Computed values

When VMnLiO₄ (Cmcm) (temperature: 300, mass of: Li, mass: 63.5) is calculated with Boltzmann equation in r2SCAN+U, with Li's mass set to 63.5 (remark: without scattering by spins), the directionally averaged κ_L at 300 K from the r2SCAN+U phonon BTE with one element's mass altered is 3.58 W m-1 K-1, the lattice thermal conductivity along the most conductive direction at 300 K from the Boltzmann transport equation (r2SCAN+U, atomic mass of one element changed) is 4.32 W m-1 K-1, the lowest directional κ_L at 300 K (r2SCAN+U, phonon BTE, one element's mass altered) is 2.90 W m-1 K-1, the ratio of highest to lowest directional lattice thermal conductivity at 300 K from the Boltzmann transport equation with r2SCAN+U and a modified atomic mass for one element is 1.49, the isotopically pure κ_lat at 300 K (orientational average, phonon BTE, r²SCAN+U, mass substitution on one element) is 3.63 W m-1 K-1 and the r²SCAN+U phonon BTE thermal conductivity in the a direction at 300 K with a modified mass for one atomic species is 2.90 W m-1 K-1.
When Ti₈C₃N₄ (C2/m) is calculated with r²SCAN, the formation energy from the elements is -1.51 eV per atom.
When Ga₂InAs₃ (Cc) is calculated with r2SCAN+rVV10, the volume is 24.2 Å3/atom.
We ran the bands' velocities (r2SCAN, with PBEsol's spin-orbit correction) on PtCaP (P-6m2) and found that its r2SCAN plasma energy including any spin-orbit correction is 5.51 eV.
When ZnMgSi₂As₄ (I-4) (temperature: 600, bands: hse06, carriers: holes, doping: 19) is calculated with phonons at Γ and the response to a field (r2SCAN), the ε_s (AMSET input) is 11.9 and the effective energy of the polar optical phonons is 38 meV.
We ran r²SCAN on the (21-31) surface of Ti6VO12 (R-3) and found that its γ_surf is 1.01 J/m^2.
We ran r2SCAN+rVV10, for the best-conducting or the mean polarisation on Hf3Si2 (P4/mbm) (remark: above a zero of ε1 at 1.21 eV that is too damped to count) and found that its lowest plasmon energy (best-conducting or mean polarization) is 18.54 eV.
In the lab, NaFeF3 (Pnma) shows an ordered moment of 4.25 μB (for Fe, at 2 K, by neutron diffraction, on a powder). We ran r2SCAN+U on orthorhombic perovskite sodium iron trifluoride and found that its largest site-resolved magnetic moment is 3.44 Bohr magnetons, its saturation magnetization is 0.00 T and its min(E_non-FM) − E_FM is -25 meV per magnetic atom.